Simulation summary

With GGA-PBE, we obtain for orthorhombic HgMgSe4Zn2 (space group #25) ((001) in-plane biaxial strain of +0.5%) a lattice constant a of 4.201 Å, a lattice constant b of 8.374 Å, a lattice constant c of 5.951 Å, a density of 5.326 g/cm³, a mean distance to the nearest neighbour of 2.538 Å and a shortest distance from Mg to its first shell of neighbours of 2.589 Å.
Calculations on hexagonal Al2SSe (space group #187) ((0001) in-plane biaxial strain of -1.5%) with PBE+D3(BJ) yield a lattice constant a of 3.583 Å, a lattice constant c of 16.14 Å, a density of 3.053 g/cm³, a mean distance to the nearest neighbour of 2.367 Å, a shortest distance from Al to its first shell of neighbours of 2.321 Å and a longest distance from Al to its first shell of neighbours of 2.573 Å.
With DFT-LDA, we obtain for tetragonal FeO (space group #119) (P = 1.5 GPa) (remark: doubtful) a lattice constant a of 3.095 Å, a lattice constant c of 4.207 Å and a change in volume of -1.199 %.
With GGA-PBEsol, we obtain for triclinic Ge5SSe2Te2 (space group #1) (Cm ordering, 0% unlike pairs) a lattice constant a of 3.995 Å, a lattice constant b of 4.108 Å, a lattice constant c of 14.39 Å, a density of 5.777 g/cm³ and a mean distance to the nearest neighbour of 2.664 Å.
Calculations on η2-AlCu ((001) in-plane biaxial strain of +2.4%) with DFT-LDA yield a lattice constant a of 12.13 Å, a lattice constant b of 4.120 Å, a lattice constant c of 6.751 Å, a density of 5.506 g/cm³, a mean distance to the nearest neighbour of 2.451 Å and a shortest distance from Al to its first shell of neighbours of 2.379 Å. When unstrained AlCu (η, C2/m) is measured, the density is 5.31 g/cm³.
Calculations on monoclinic HgSe2Sn (space group #8) ((001) in-plane biaxial strain of +1%) with PBE+D3(BJ) yield a lattice constant a of 11.86 Å, a lattice constant b of 4.159 Å, a lattice constant c of 4.534 Å, a density of 7.559 g/cm³, a mean distance to the nearest neighbour of 2.674 Å and a shortest distance from Sn to its first shell of neighbours of 2.631 Å.
Calculations on rhombohedral AlBN2 (space group #160) ((0001) in-plane biaxial strain of -1%) with GGA-PBEsol yield a lattice constant a of 2.818 Å, a lattice constant c of 14.06 Å, a density of 3.390 g/cm³, a mean distance to the nearest neighbour of 1.636 Å, a shortest distance from B to its first shell of neighbours of 1.519 Å and a longest distance from B to its first shell of neighbours of 1.519 Å.
With r²SCAN, we obtain for rocksalt LaSb (space group #225) (P = 1 GPa) a lattice constant a of 6.522 Å, a density of 6.240 g/cm³, a mean distance to the nearest neighbour of 3.261 Å, a shortest distance from La to its first shell of neighbours of 3.261 Å, a longest distance from La to its first shell of neighbours of 3.261 Å and a change in volume of -1.742 %. Experimentally, LaSb (Fm-3m) at ambient pressure has a = 6.49 Å (powder, X-ray diffraction).
With GGA-PBE, we obtain for monoclinic Ca4Co5Sr (space group #11) a lattice constant a of 5.773 Å, a lattice constant b of 3.948 Å, a lattice constant c of 20.42 Å and a β of the conventional cell of 95.10 °.
With GGA-PBE, we obtain for orthorhombic Ni2PbV2 (space group #26) a lattice constant a of 3.143 Å, a lattice constant b of 6.862 Å and a lattice constant c of 6.860 Å.
Calculations on orthorhombic Cu2KO4Rb (space group #38) with GGA-PBEsol yield a lattice constant a of 5.427 Å, a lattice constant b of 4.676 Å, a lattice constant c of 11.60 Å, a density of 3.561 g/cm³, a mean distance to the nearest neighbour of 2.045 Å and a shortest distance from Rb to its first shell of neighbours of 2.727 Å.
With GGA-PBE, we obtain for orthorhombic S8TiZr3 (space group #38) (P = 4.5 GPa) a lattice constant a of 4.273 Å, a lattice constant b of 8.686 Å, a lattice constant c of 12.43 Å, a density of 4.161 g/cm³, a mean distance to the nearest neighbour of 2.494 Å and a shortest distance from Ti to its first shell of neighbours of 2.423 Å.
With GGA-PBEsol, we obtain for In3GaP4 (space group P-43m) (-3% uniaxial strain along [111]) a lattice constant a of 5.738 Å, a density of 4.735 g/cm³, a mean distance to the nearest neighbour of 2.421 Å, a shortest distance from Ga to its first shell of neighbours of 2.352 Å, a longest distance from Ga to its first shell of neighbours of 2.382 Å and a mean transverse strain of 0.717 %.
Calculations on monoclinic HfO4V (space group #14) with GGA-PBEsol yield a lattice constant a of 5.544 Å, a lattice constant b of 4.717 Å, a lattice constant c of 5.564 Å, a density of 7.298 g/cm³, a mean distance to the nearest neighbour of 1.944 Å and a β of the conventional cell of 113.4 °.
Calculations on trigonal BaMgNa2O8P2 (space group #147) with GGA-PBE yield a lattice constant a of 5.352 Å, a lattice constant c of 7.069 Å, a density of 3.764 g/cm³, a mean distance to the nearest neighbour of 1.805 Å, a shortest distance from O to its first shell of neighbours of 1.538 Å and a longest distance from O to its first shell of neighbours of 1.562 Å. Measurements on BaMgNa2O8P2 (P-3) find a = 5.304, c = 6.992 Å (diffraction).
With GGA-PBE, we obtain for rhombohedral In2N5Sc3 (space group #166) ((0001) in-plane biaxial strain of +1.5%) a lattice constant a of 3.313 Å, a lattice constant c of 39.04 Å, a density of 5.834 g/cm³, a mean distance to the nearest neighbour of 2.294 Å, a shortest distance from Sc to its first shell of neighbours of 2.273 Å and a longest distance from Sc to its first shell of neighbours of 2.306 Å.
With GGA-PBEsol, we obtain for TaNbP2 (space group Pc) (-1% biaxial strain in the (001) plane) a lattice constant a of 4.641 Å, a lattice constant b of 4.641 Å, a lattice constant c of 6.152 Å, a density of 9.088 g/cm³, a mean distance to the nearest neighbour of 2.506 Å and a shortest distance from Ta to its first shell of neighbours of 2.505 Å.
Calculations on hexagonal MoN (space group #194) (+1.6% axial strain in the [0001] direction) with r²SCAN yield a lattice constant a of 2.839 Å, a lattice constant c of 11.58 Å, a density of 9.032 g/cm³, a mean distance to the nearest neighbour of 2.167 Å, a shortest distance from N to its first shell of neighbours of 2.146 Å and a longest distance from N to its first shell of neighbours of 2.230 Å. In the lab, unstrained MoN (hexagonal) shows a density of 9.18 g/cm³ (theoretical (full) density).
Calculations on trigonal B8MoW3 (space group #156) with GGA-PBE yield a lattice constant a of 3.016 Å, a lattice constant c of 14.04 Å, a density of 11.02 g/cm³, a mean distance to the nearest neighbour of 1.939 Å, a shortest distance from W to its first shell of neighbours of 2.216 Å and a longest distance from W to its first shell of neighbours of 2.375 Å.
With GGA-PBEsol, we obtain for rhombohedral CoRh (space group #166) a lattice constant a of 2.604 Å, a lattice constant c of 12.48 Å, a density of 11.00 g/cm³, a mean distance to the nearest neighbour of 2.567 Å, a shortest distance from Co to its first shell of neighbours of 2.567 Å and a longest distance from Co to its first shell of neighbours of 2.604 Å.
Calculations on orthorhombic Fe10PrTm (space group #47) with GGA-PBE yield a lattice constant a of 3.944 Å, a lattice constant b of 5.047 Å and a lattice constant c of 8.719 Å.
With GGA-PBE, we obtain for tetragonal TaW6 (space group #139) ((001) in-plane biaxial strain of +1.5%) a lattice constant a of 3.246 Å, a lattice constant c of 22.21 Å, a density of 18.22 g/cm³, a mean distance to the nearest neighbour of 2.776 Å, a shortest distance from W to its first shell of neighbours of 2.768 Å and a longest distance from W to its first shell of neighbours of 2.819 Å.
With PBE+D3(BJ), we obtain for monoclinic BiSbTe3 (space group #8) a lattice constant a of 15.41 Å, a lattice constant b of 4.278 Å, a lattice constant c of 9.655 Å, a density of 7.467 g/cm³, a mean distance to the nearest neighbour of 2.944 Å and a β of the conventional cell of 94.12 °.
Calculations on Ga2AlN3 (space group Cm) (+3% uniaxial strain along [100]) with GGA-PBEsol yield a lattice constant a of 11.97 Å, a lattice constant b of 3.143 Å, a lattice constant c of 7.426 Å, a density of 5.138 g/cm³, a mean distance to the nearest neighbour of 1.923 Å and a shortest distance from Ga to its first shell of neighbours of 1.934 Å.
Calculations on γ′-Fe3NNi with GGA-PBEsol yield a lattice constant a of 3.712 Å, a density of 7.801 g/cm³ and a mean distance to the nearest neighbour of 2.010 Å. In the lab, Fe3NNi (Pm-3m) shows a = 3.79 Å (cubic, 293 K).
Calculations on hexagonal C12Li (space group #191) (+1.2% axial strain in the [1-100] direction) with PBE+D3(BJ) yield a lattice constant a of 4.326 Å, a lattice constant c of 6.996 Å, a density of 2.228 g/cm³, a mean distance to the nearest neighbour of 1.500 Å, a shortest distance from Li to its first shell of neighbours of 2.338 Å and a longest distance from Li to its first shell of neighbours of 2.348 Å. As measured, unstrained C12Li (P6/mmm) has a = 4.288, c = 7.066 Å.
With PBE+U, we obtain for orthorhombic CoCu2O4Si (space group #31) a lattice constant a of 6.349 Å, a lattice constant b of 5.655 Å and a lattice constant c of 5.151 Å.
Calculations on Ni2RuCuAl2 (space group P-4m2) with GGA-PBEsol yield a lattice constant a of 4.120 Å, a lattice constant c of 5.216 Å, a density of 6.300 g/cm³, a mean distance to the nearest neighbour of 2.393 Å, a shortest distance from Ni to its first shell of neighbours of 2.402 Å and a longest distance from Ni to its first shell of neighbours of 2.919 Å.
With PBE+D3(BJ), we obtain for trigonal SSe2V2 (space group #164) (P = 3 GPa) a lattice constant a of 3.198 Å, a lattice constant c of 9.931 Å, a density of 5.511 g/cm³, a mean distance to the nearest neighbour of 2.231 Å, a shortest distance from S to its first shell of neighbours of 2.123 Å and a longest distance from S to its first shell of neighbours of 2.123 Å.
Calculations on monoclinic C2GeSi2Sn (space group #8) ((100) in-plane biaxial strain of -1.5%) with GGA-PBE yield a lattice constant a of 11.54 Å, a lattice constant b of 3.433 Å, a lattice constant c of 5.025 Å, a density of 4.957 g/cm³, a mean distance to the nearest neighbour of 2.025 Å and a shortest distance from Si to its first shell of neighbours of 1.894 Å.
Calculations on monoclinic AsSb3SeTe5 (space group #8) with PBE+D3(BJ) yield a lattice constant a of 14.92 Å, a lattice constant b of 4.117 Å, a lattice constant c of 9.481 Å, a density of 6.613 g/cm³, a mean distance to the nearest neighbour of 2.797 Å and a β of the conventional cell of 93.80 °.
With GGA-PBEsol, we obtain for Ba2BiTaS6 (space group Fm-3m) (at 8 GPa) a lattice constant a of 9.823 Å, a density of 6.005 g/cm³, a mean distance to the nearest neighbour of 2.595 Å, a shortest distance from S to its first shell of neighbours of 2.349 Å, a longest distance from S to its first shell of neighbours of 2.563 Å and a change in volume of -8.994 %.